SmRhIn (P-62m): calculated and measured properties

### Volume
| source | value | notes |
|---|---|---|
| r²SCAN | 21.8 Å³/atom | calculated |
| PBE | 22.24 Å³/atom | calculated |
| lab | 21.57 Å³/atom | diffraction |